Computed values

With SCAN, we obtain for Rb2Na3Br5 [C2/m] a mean electron mass of 0.37 m_e. Calculations on La2Co2ZnCd [P-3m1] with MACE-MPA-0 (machine-learned potential) yield an elastic constant C11 of 60.32 GPa, an elastic constant C12 of 101.4 GPa, an elastic constant C13 of 48.28 GPa, an elastic constant C33 of 71.31 GPa and an elastic constant C44 of 20.42 GPa. Calculations on MoMnFeZn [F-43m] with DFT (r2SCAN) (remark: doubtful) yield a density of states within about 0.2 eV of the Fermi level of 0.399 states/eV per atom, a mean Fermi velocity of 2.727 10⁵ m/s, a spin polarisation near the Fermi level of -15.77 % and a largest spin moment on one atom of 3.308 μB. With DFT (PBEsol), we obtain for Co3GaC [Pm-3m] a volume of 10.0 Å³/atom. When Fe2AlB2 (Cmmm) is measured, the saturation moment per atom is 0.5 μB (orthorhombic AlFe2B2 type, powder, SQUID magnetometry). Calculations on Fe2AlB2 MAB phase with SCAN yield a net moment of 0.60 μB/atom. With hybrid DFT (HSE06), we obtain for YbLa2O4I [P4/mmm] (+2% (001) biaxial strain) (remark: 4f levels left out) a theoretical band gap of 3.94 eV. With SG4, we obtain for Hg3Zn3Se4Te2 [Cm] (+1.6% (100) biaxial strain) an energy relative to the unstrained cell of 2.710 meV/atom and a mean in-plane stress, positive in tension of 1.020 GPa. Calculations on W2CrRuN4 [P3m1] with DFT (PBEsol) yield a density of states within about 0.2 eV of the Fermi level of 0.574 states/eV per atom. Calculations on BaCaBiBr [R-3m] (uniaxial strain ∥ [1-100]: -4.5%) with hybrid DFT (HSE06) yield a theoretical band gap of 2.28 eV. With TM, we obtain for Ba2OsN2 [I4/mmm] an energy of formation of -0.43 eV/atom. With DFT (LDA), we obtain for Os5Ir [Amm2] (remark: doubtful: it includes the strain energy of another functional's geometry) an energy of formation of -0.01 eV/atom. With PET-OMat-S (machine-learned potential), we obtain for V4CuTe8 [F-43m] a volume of 25.3 Å³/atom. With DFT (LDA), we obtain for Nb2AlC MAX phase (+3.6% shear deformation between [1-100] and [11-20]) a density of states within about 0.2 eV of the Fermi level of 0.404 states/eV per atom. Calculations on HfTiCr4 [Pmma] with hybrid DFT (HSE06) yield a volume of 13.7 Å³/atom. With hybrid DFT (HSE06), we obtain for MnGa2Al6 [P-62m] (P-62m ordering, 67% unlike pairs) (remark: not the ground state; doubtful: it includes the strain energy of another functional's geometry) an energy relative to the P-62m order with 0% unlike pairs of 141.2 meV/atom. With EAM (force field), we obtain for Ti3MoAl2 [Cmmm] (+3% (100) biaxial strain) an energy relative to the unstrained cell of 14.82 meV/atom and a mean in-plane stress, positive in tension of 4.171 GPa. Calculations on In3Ga4P3Sb4 [R3m] (uniaxial strain ∥ [0001]: +2.25%) with DFT (r2SCAN) yield an energy relative to the unstrained cell of 4.698 meV/atom and a uniaxial stress, positive in tension of 2.443 GPa. As measured, unstrained BiFeO3 (R3c) has an ordered moment of 3.8 μB (for Fe, approximate). With DFT (r2SCAN), we obtain for R-phase bismuth ferrite (+6.75% shear deformation between [1-100] and [0001]) a largest spin moment on one atom of 3.949 μB, an energy relative to the unstrained cell of 6.238 meV/atom and a shear stress of 2.264 GPa. With HSE12s+SOC, we obtain for Y3Ru2In [P4/mmm] a theoretical band gap of 0.00 eV. Calculations on La2BiAs [P4/mmm] (1 GPa) with SCAN+rVV10 yield a density of states within about 0.2 eV of the Fermi level of 0.084 states/eV per atom. Calculations on TiAu4 [I4/m] (+2% (001) biaxial strain) with r2SCAN+rVV10+SOC yield a volume of 16.7 Å³/atom. Calculations on HfPtGe [Pnma] with DFT (r2SCAN) yield a volume of 16.7 Å³/atom. Calculations on LiFeBr2I2 [C2] (-0.75% (001) biaxial strain) with rSCAN yield a net moment of 0.00 μB/atom. Calculations on Pb2SnBeTe4 [C2/m] with DFT (PBEsol) yield a volume of 28.8 Å³/atom. With AM05, we obtain for Li2SrGeSe4 [I-42m] (0.5 GPa) a theoretical band gap of 1.47 eV. With HSE06+D3(BJ), we obtain for C3H12AlN [R3m] (at the lattice parameters of C3H12GaN) a theoretical band gap of 6.66 eV. Calculations on AuTlBr4 [C2/m] with r2SCAN+rVV10 yield a volume of 32.6 Å³/atom. Calculations on Y2AuZn [Fm-3m] with DFT (PBEsol) yield an elastic constant C44 of 41.42 GPa, a Poisson's ratio (Hill average) of 0.318, a longitudinal speed of sound in a polycrystal of 3.930 km/s, a transverse speed of sound in a polycrystal of 2.030 km/s and an elastic Debye temperature of 240.9 K. Calculations on C2N4O4S3 [C2/c] with r2SCAN+D3(BJ) (remark: without LO-TO splitting) yield a top optical phonon of 1564 cm-1. Calculations on TiRh2Al [Fm-3m] (on the lattice of TiCo2Al) with DFT (PBEsol) yield a density of states within about 0.2 eV of the Fermi level of 0.686 states/eV per atom, a mean Fermi velocity of 3.191 10⁵ m/s, a shear modulus (Hill average) of 62.40 GPa, a Young's modulus (Hill average) of 177.8 GPa, an elastic constant C11 of 403.8 GPa and an elastic constant C12 of 385.7 GPa. Calculations on TiAsO4F [C2/m] (on the lattice of HfAsO4F) with hybrid DFT (HSE06) yield a mean distance to the nearest neighbour of 1.738 Å and a mean distance from the Ti site to its 8 nearest neighbours of 2.243 Å. Calculations on NbW2CN2 [Amm2] ([100] axis strained by -3%, remaining dimensions unchanged) with DFT (PBEsol) yield a density of states within about 0.2 eV of the Fermi level of 0.298 states/eV per atom, an energy relative to the unstrained cell of 27.34 meV/atom and a uniaxial stress, positive in tension of -28.66 GPa.